Calculated properties

Ta4Co8Ga3Al [I4/mmm, No. 139] by r²SCAN → largest atomic magnetic moment 1.16 Bohr magnetons, magnetic polarization J 0.45 T, magnitude of the spin polarization at the Fermi level 100 %, FM stabilisation energy against the most favourable competing order 131 meV per magnetic atom
PdCu3N [Pm-3m], (100) surface by r²SCAN → E_surf 1.43 J m-2
SrCa3N2F2 [R-3m, No. 166] by DD-RSH-CAM → bandgap calculated with the DD-RSH-CAM functional 3.62 eV
Zr3Pt4As4 (310) [P-43m, No. 215] by r²SCAN (remark: may be polar) → E_surf 1.40 J m-2
BaPbAl4O2(BO3)4 [P2_1/m, No. 11] by r²SCAN → total magnetic moment per atom 0.00 μB/atom
KTl3Cr2V2Cl10F2 [P1, No. 1] by r²SCAN → calculated E_g 0.93 eV
Mg2Si2As3P [C2, No. 5] by r²SCANh → total magnetic moment per atom 0.00 μB/atom
Cs2Ir5O10 [Amm2, No. 38] by r²SCAN (remark: the magnetic order is undecided) → largest atomic magnetic moment 0.29 Bohr magnetons, magnetic polarization J 0.12 T, magnitude of the spin polarization at the Fermi level 65 %, FM stabilisation energy against the most favourable competing order 0.0 meV per magnetic atom
Bi16O7SF32 [P1, No. 1] by r²SCAN+rVV10 → total magnetic moment per atom 0.00 μB/atom
Hf15Ti7RuWO48 [Cmm2, No. 35] by r²SCAN → heat of formation -3.44 eV/atom
Cs2SrI4 (001) [Pbam, No. 55] by r²SCAN → E_surf 0.15 J m-2
HfO2 [P6_3/mmc, No. 194] by HSE06+D3 → calculated direct band gap 3.44 eV, calculated band gap in the presence of spin-orbit coupling 2.50 eV, density ρ 9.33 g/cm3, energy above the lowest-energy combination of other phases 907 meV atom⁻¹ [experimental value: HfO2 (monoclinic, P21/c): smallest direct gap = 5.61 eV (powder, 300 K, diffuse reflectance); HfO2 (phase not stated): band gap = 5.8 eV (approximate), density = 10.2 g/cm³]
TiTa2Nb2Ni14Te [I4mm, No. 107] by r²SCAN → total magnetic moment per atom 0.00 μB/atom
marcasite CoN2 by r²SCAN → cell volume per atom 7.6 Å^3/atom
NbPd3Te [Amm2, No. 38] by r²SCAN → heat of formation -0.39 eV/atom
InSbSe3 [P2_1/m, No. 11] by r²SCAN+rVV10 → cell volume per atom 26.6 Å^3/atom
RbGaTe2 [I4/mcm] by r²SCAN+rVV10 → cell volume per atom 33.5 Å^3/atom
Nb2O5 [C2] by r²SCAN → cell volume per atom 14.0 Å^3/atom [experimental value: Nb2O5 (C2/c): volume = 11.91 Å³/atom (diffraction)]
Sr7CuPd8F48 [P-1] by r²SCAN → cell volume per atom 14.8 Å^3/atom
Ru2AlGe2 [I4/mmm, No. 139] by r²SCAN → density ρ 8.82 g/cm3, energy above the lowest-energy combination of other phases 147 meV atom⁻¹, E_coh per atom 5.11 eV/atom, DOS at the Fermi level 0.31 per eV per atom
Na2Ba5Mg3H18 [R-3, No. 148] by r²SCAN → elastic shear modulus 23 GPa, E 55 GPa
KBiO3 [R-3, No. 148] by HSE → calculated direct band gap 2.88 eV, calculated band gap in the presence of spin-orbit coupling 2.80 eV, density ρ 5.76 g/cm3, energy above the lowest-energy combination of other phases -41 meV atom⁻¹ [experimental value: KBiO3 (phase not stated): band gap = 2.04 eV]
GdHO [P4/nmm, No. 129] by r²SCAN → cell volume per atom 13.8 Å^3/atom
LaInN2 [I-42d] by HSE → heat of formation -0.56 eV/atom